Simulation summary

1. Y7CoI12 in R-3, Lu substituting for Y (6-fold site), 7.14% Lu: r2SCANh calculated width of the largest electronic gap close to EF 0.924 eV, calculated E_LUMO − E_HOMO 0.924 eV
2. Bi3SbS3Te3 in Cm, monoclinic, neutral V_S defect (next to 3 Sb), supercell size: 30 atoms: rVV10 calculated width of the largest electronic gap close to EF 0.364 eV, calculated E_LUMO − E_HOMO 0.087 eV
3. Cu2ZnSnSSe3 in P1, Pb substituting for Sn, 1 in 4: MS1 calculated width of the largest electronic gap close to EF 0.429 eV, calculated E_LUMO − E_HOMO 0.000 eV [measured: Cu2ZnSn(S0.25Se0.75)4 (alloy, kesterite, I-4): optical gap 1.1 eV (film, solar cell absorber, S/(S+Se) ratio by EDS, external quantum efficiency)]
4. ordered Ge0.125Si0.875 in I-42m, tetragonal: r2SCAN+rVV10 calculated width of the largest electronic gap close to EF 0.655 eV, calculated E_LUMO − E_HOMO 0.655 eV
5. ordered HfGe0.5Si0.5O4 in Cmm2, orthorhombic: GGA-PBEsol calculated width of the largest electronic gap close to EF 2.740 eV, calculated E_LUMO − E_HOMO 2.740 eV
6. CsHgAlF6 in P312, trigonal, neutral Hg_i defect, supercell size: 27 atoms: HSE calculated width of the largest electronic gap close to EF 3.615 eV, calculated E_LUMO − E_HOMO 3.615 eV
7. LaFI2, sheet: HSEsol calculated width of the largest electronic gap close to EF 3.735 eV, calculated E_LUMO − E_HOMO 3.735 eV
8. α-BaHfP2O8, As_P defect, substituted fraction x = 1/6: HSE calculated width of the largest electronic gap close to EF 6.763 eV, calculated E_LUMO − E_HOMO 6.763 eV
9. Sc4Al3N7 in C2/m, neutral Al vacancy (site 2 of 2), 42-atom cell: HSE (remark: doubtful: the moment doesn't fit the electron count, so bands are partly filled on this k-mesh) calculated width of the largest electronic gap close to EF 1.475 eV, calculated E_LUMO − E_HOMO 0.000 eV, net spin magnetization integrated over the cell 2 μ_B, maximum spin magnetic moment on a single atom 0.376 μ_B
10. orthorhombic CuGeO3, Nb_Ge defect, substituted fraction x = 1/6: HSE (remark: not the ground state) calculated width of the largest electronic gap close to EF 2.456 eV, calculated E_LUMO − E_HOMO 0.000 eV, net spin magnetization integrated over the cell 5 μ_B, maximum spin magnetic moment on a single atom 0.753 μ_B [measured: undoped CuGeO3 (orthorhombic chain germanate, Pmma): band gap 3.5 eV (optical absorption)]
11. InGa3TeSe3 in P1: TPSSh calculated width of the largest electronic gap close to EF 1.250 eV, calculated E_LUMO − E_HOMO 1.250 eV
12. CuAuF5 in C2/c, monoclinic, neutral V_F defect (next to 1 Au), supercell size: 28 atoms: HSE (remark: doubtful) calculated width of the largest electronic gap close to EF 2.237 eV, calculated E_LUMO − E_HOMO 2.237 eV, net spin magnetization integrated over the cell 3 μ_B, maximum spin magnetic moment on a single atom 0.839 μ_B
13. CoC4N2H4Cl2, neutral V_C defect in a sheet, supercell size: 26 atoms: GGA-PBEsol (remark: doubtful: the moment doesn't fit the electron count, so bands are partly filled on this k-mesh) calculated width of the largest electronic gap close to EF 0.412 eV, calculated E_LUMO − E_HOMO 0.000 eV
14. chalcopyrite CdSnAs2: HSE (remark: doubtful) calculated width of the largest electronic gap close to EF 0.292 eV, calculated E_LUMO − E_HOMO 0.292 eV [measured: band gap 0.26 eV (chalcopyrite, 298 K)]
15. MgCu2GeTe4 in I-42m: rev-vdW-DF2 calculated width of the largest electronic gap close to EF 0.326 eV, calculated E_LUMO − E_HOMO 0.085 eV
16. In2GaAl3As6 in P1, triclinic: DD-PBE0 calculated width of the largest electronic gap close to EF 1.283 eV, calculated E_LUMO − E_HOMO 1.283 eV